We ran HSE06 on Sn2HgBi2 in I4/mmm and found that its V/N is 36.1 Å³/atom. When Cd2Zn2SSe3 in P3m1 is calculated with Stillinger-Weber (force field), the V/N is 24.5 Å³/atom. When HfGa2-type Al2Ti (P = 10 GPa) is calculated with EAM (force field), the V/N is 15.6 Å³/atom. As measured, Al2Ti (Cmmm) at ambient pressure has a volume of 16.09 Å³/atom (diffraction). We ran HSEsol on NbAl5 in R32 and found that its V/N is 15.9 Å³/atom. When VNi2Si in P21/m is calculated with GGA-PBEsol, the V/N is 11.3 Å³/atom. We ran r2SCAN+D3(BJ) on C24H12Cl4N4O2S8 in P-1 (at 3 GPa) and found that its V/N is 11.2 Å³/atom. In experiments on C24H12Cl4N4O2S8 (P-1) at ambient pressure, the volume is 13.26 Å³/atom (293 K, diffraction). We ran SevenNet-0 (machine-learned potential) on Ni4Ti3Ge2Si2 in Immm (under biaxial strain of +2% in the (001) plane) and found that its V/N is 13.6 Å³/atom. When Sn2Al3Ca3SbO14 in P321 is calculated with MACE-MPA-0 (machine-learned potential), the V/N is 13.3 Å³/atom.